Computed values

crystal & space group & case & theory & remark & result & experiment \\
\hline
HgCdS2 & P63mc & +0.75% shear strain between [0001] and [11-20] & B3PW91 & - & calculated band gap Eg 1.34 eV & - \\
InAl2P3 & Pmm2 & uniaxial [010] strain of +1% & r²SCAN & - & longest P–neighbour distance in the first coordination sphere 2.547 Å; mean transverse strain ε_trans -0.265 % & - \\
MgCd2HgTe4 & Amm2 & - & GGA-PBE & - & calculated minimum direct energy gap 0.342 eV & - \\
Ba2SrTi3O9 & P3m1 & +2% uniaxial strain along [1-100], other dimensions held & GGA-PBE & - & calculated band gap Eg 2.46 eV & - \\
WMoN2 & Pmm2 & +1% biaxial strain in the (001) plane & PET-OMAD-S (machine-learned potential) & without LO-TO splitting & maximum zone-center phonon frequency (no LO-TO splitting) 550 cm^-1 & - \\
Ge4SSeTe2 & Cm & - & rev-vdW-DF2 & - & atomic volume 25.2 A^3/atom & - \\
ordered Hf0.75Zr0.25O2 & P1 & - & PET-MAD-S 1.6 (machine-learned potential) & - & atomic volume 11.6 A^3/atom & - \\
In2TeP & Imma & at 4 GPa & r2SCAN+D3(BJ) & - & density of states within about 0.2 eV of the Fermi energy 0.176 states/eV per atom & - \\
CSi3O8 & C2/m & - & r²SCAN & - & formation enthalpy -1.91 eV/atom & - \\
C15 CaAl2 & Fd-3m & - & SevenNet-l3i5 (machine-learned potential) & - & isotropic shear modulus μ (Hill approximation) 24.60 GPa; isotropic Young's modulus in the Voigt–Reuss–Hill (VRH) scheme 64.64 GPa; stiffness matrix element C11 92.46 GPa; stiffness matrix element C12 40.59 GPa; stiffness matrix element C44 23.74 GPa; Voigt-Reuss-Hill Poisson ratio ν_VRH 0.314 & Young's modulus 85.5 GPa (nanoindentation), C11 97 GPa \\
MoTi3Ge4 & R3 & in the unit cell of MoMn3Ge4 & GGA-PBEsol & - & density of states within about 0.2 eV of the Fermi energy 0.659 states/eV per atom & - \\
WSeTe & R3m & - & r²SCAN & doubtful: it includes the strain energy of another functional's geometry & formation enthalpy -0.31 eV/atom & - \\
Ba2PbNb3O9 & P4/mmm & - & SevenNet-0 (machine-learned potential) & - & stiffness matrix element C44 47.79 GPa; Voigt-Reuss-Hill Poisson ratio ν_VRH 0.325; longitudinal wave speed cL in a polycrystal 5.960 km s⁻¹; polycrystalline transverse sound velocity 3.034 km s⁻¹; elastic Debye temperature θD 418.2 K & - \\
YSi2NbO8 & I-4m2 & - & GGA-PBE & - & lowest zone-center optical phonon frequency (negative if imaginary) 120.9 cm^-1; relative permittivity εr (electronic contribution, averaged over directions) 4.504; polarization-averaged long-wavelength refractive index 2.122; Δn (ne − no) 0.096 & - \\
Cu2O & Pn-3m & - & revPBE & - & calculated band gap Eg 0.37 eV & band gap 2.1 eV (298 K) \\
GeSiO4 & Cmmm & +1% biaxial strain in the (100) plane & GGA-PBE & - & longest O–neighbour distance in the first coordination sphere 1.978 Å; εzz (z normal to the (100) plane) -0.345 % & - \\
Cu3TeS3Cl & R3m & (0001) biaxial strain, ε = +2% & PET-OMAD-S (machine-learned potential) & - & atomic volume 19.9 A^3/atom & unstrained Cu3TeS3Cl (R3m): volume 20.25 Å³/atom (diffraction) \\
K2PNO6 & Pm & - & SevenNet-0 (machine-learned potential) & - & formation enthalpy -1.56 eV/atom & - \\
β-AgI & P63mc & - & GFN1-xTB (tight binding) & - & calculated minimum direct energy gap 2.673 eV & band gap 2.8 eV (wurtzite, 300 K) \\
MgCdZnS3 & P3m1 & +2.4% biaxial strain parallel to (0001), zero out-of-plane strain & r2SCAN+D3(BJ) & - & calculated band gap Eg 2.00 eV & - \\
La2CH2 & I-4m2 & at 8 gigapascals & r²SCAN & - & unit-cell parameter a 3.830 Å; unit-cell edge length c 14.31 Å; density 4.619 g cm⁻³; average nearest-neighbor distance ⟨dNN⟩ 2.283 Å; minimum first-shell distance around H 2.253 Å; longest H–neighbour distance in the first coordination sphere 2.328 Å & - \\
Sc2InGaSiO8 & Cm & - & PBE0 & - & calculated minimum direct energy gap 5.651 eV & - \\
AuF & Fm-3m & - & GGA-PBEsol & - & density 11.99 g cm⁻³; average nearest-neighbor distance ⟨dNN⟩ 2.464 Å; unit-cell parameter a 4.927 Å; avg. NN distance at the Au site (6 neighbors) 2.464 Å & - \\
Sr2ZrMnO6 & P4/mmm & - & SevenNet-0 (machine-learned potential) & not the ground state & atomic volume 13.4 A^3/atom & - \\